Computed values

In the lab, CaS (Fm-3m) at ambient pressure shows a smallest direct gap of 5.3 eV. B1 CaS (at 2 GPa) was studied in GGA-PBE, where its calculated min. direct gap equals 3.051 eV.

Experiment gives CaO (Fm-3m) a smallest direct gap of 6.88 eV (NaCl structure, 2 K, at X). rock-salt CaO (Fm-3m) was studied in revPBE+D3(BJ), where its calculated min. direct gap equals 4.157 eV.

Experimentally, unstrained SrS (NaCl structure, Fm-3m) has a smallest direct gap of 4.83 eV (2 K, at X). Within HSE06@PBE, rock-salt SrS (Fm-3m, #225) (uniaxially strained by +2.4% along [111]) is found to have a calculated min. direct gap of 3.959 eV.

In experiments on BN (hexagonal (layered), P63/mmc), the smallest direct gap is 6.42 eV (film, 300 K, photocurrent excitation spectroscopy). Within rev-vdW-DF2, BN (P-6m2) is found to have a calculated min. direct gap of 4.453 eV.

In experiments on Mg2Si (Fm-3m), the smallest direct gap is 2.27 eV (antifluorite, E0 transition at k = 0, tentative assignment, electroreflectance). Within LDA, Mg2Si (Fm-3m, #225) (remark: doubtful: the gap is so narrow that the bands may be crossed or inverted) is found to have a calculated min. direct gap of 1.995 eV.

Ge5Si (I-4m2, #119) was studied in GGA-PBE (remark: doubtful: the gap is so narrow that the bands may be crossed or inverted), where its calculated min. direct gap equals 0.132 eV.

orthorhombic SiS2 (ε_biax = -1.2% in the (100) plane) was studied in HSE06@PBE, where its calculated min. direct gap equals 4.073 eV.

Within rev-vdW-DF2, BNO4 (I-4, #82) is found to have a calculated min. direct gap of 6.048 eV.

Experiment gives unstrained SrCl2 (Fm-3m) a band gap of 7.5 eV (Cl K and L2). fluorite-type SrCl2 (Fm-3m, #225) (uniaxially strained by -4.5% along [111]) was studied in GW (G0W0 from PBE), where its calculated min. direct gap equals 8.026 eV.

Within GW (G0W0 from PBE), chalcopyrite-type LiPN2 is found to have a calculated min. direct gap of 6.192 eV.

Within PBE0@PBE, NaSbF6 (Fm-3m, #225) is found to have a calculated min. direct gap of 8.508 eV.

wurtzite GeC (P63mc) (+1% biaxial strain in the (0001) plane) was studied in B3LYP, where its calculated min. direct gap equals 4.397 eV.

As measured, unstrained ZnS (2H, P63mc) has a band gap of 3.91 eV (2 K, gap at Gamma). Within GGA-PBEsol, 2H-ZnS (ε_biax = +3% in the (0001) plane) is found to have a calculated min. direct gap of 1.960 eV.

Within GGA-PBEsol, AlBN2 (P-4m2) (+2% biaxial strain in the (110) plane, other dimensions held) is found to have a calculated min. direct gap of 2.931 eV.

layered LiRhO2 was studied in r²SCAN, where its calculated min. direct gap equals 1.825 eV.

Within MS2, GaBP2 (R3m) is found to have a calculated min. direct gap of 1.825 eV.

SrMg2N2 (P-3m1, #164) was studied in GW (G0W0 from PBEsol), where its calculated min. direct gap equals 2.812 eV.

Within HSE, SiGe (P-6m2) (-3.6% biaxial strain in the (10-10) plane, other dimensions held) is found to have a calculated min. direct gap of 0.909 eV.

Ba2CuO2Cl (R-3m, #166) (uniaxially strained by +0.5% along [0001]) was studied in HSE, where its calculated min. direct gap equals 3.948 eV.

delafossite CuInO2 (R-3m, #166) was studied in MS2, where its calculated min. direct gap equals 1.163 eV.

Experiment gives Ga3P2Sb (alloy, F-43m) a band gap of 1.7 eV (film, spectroscopic ellipsometry). Ga3P2Sb (I-4m2, #119) was studied in HSE06@PBE, where its calculated min. direct gap equals 1.228 eV.

When AlAs (F-43m) is measured, the smallest direct gap is 2.9 eV (300 K). zinc-blende AlAs was studied in GGA-PBEsol, where its calculated min. direct gap equals 1.882 eV.

Within GGA-PBEsol, AlB2N3 (I-4m2, #119) is found to have a calculated min. direct gap of 3.458 eV.

Within GGA-PBEsol, BaSb2O6 (P-31m, #162) is found to have a calculated min. direct gap of 3.178 eV.

Experimentally, unstrained ZnO (zinc blende, F-43m) has a band gap of 3.27 eV. ZnO (F-43m, #216) (ε_biax = +3% in the (111) plane) was studied in HSE06@PBE, where its calculated min. direct gap equals 2.274 eV.

As measured, unstrained AlN (wurtzite, P63mc) has a band gap of 6.28 eV (300 K). wurtzite AlN (ε_biax = +2% in the (0001) plane) was studied in PBEsol+D3, where its calculated min. direct gap equals 3.707 eV.

In the lab, unstrained SnS2 (P-3m1) shows a smallest direct gap of 2.88 eV (optical measurement). Within HSE, 2H-SnS2 (P-3m1) (-2% biaxial strain in the (0001) plane) is found to have a calculated min. direct gap of 2.689 eV.

KLiS (P4/nmm) was studied in PBE0@PBE, where its calculated min. direct gap equals 5.030 eV.

antifluorite K2Te was studied in HSE06@PBE, where its calculated min. direct gap equals 2.901 eV.

When unstrained CeO2 (cubic fluorite, Fm-3m) is measured, the smallest direct gap is 3.27 eV (powder, UV-vis absorption). ceria (CeO2) (ε_biax = +2.25% in the (001) plane) was studied in HSE, where its calculated min. direct gap equals 3.427 eV.

Experiment gives Mg0.5Zn0.5O (alloy, P63mc) a band gap of 4.5 eV (film). ordered Mg0.5Zn0.5O (P3m1, #156) (ε_biax = -1.5% in the (0001) plane) was studied in HSE06@PBE, where its calculated min. direct gap equals 3.604 eV.

BeSO4 (I-4) (-1% biaxial strain in the (001) plane) was studied in HSE06@PBE, where its calculated min. direct gap equals 9.282 eV.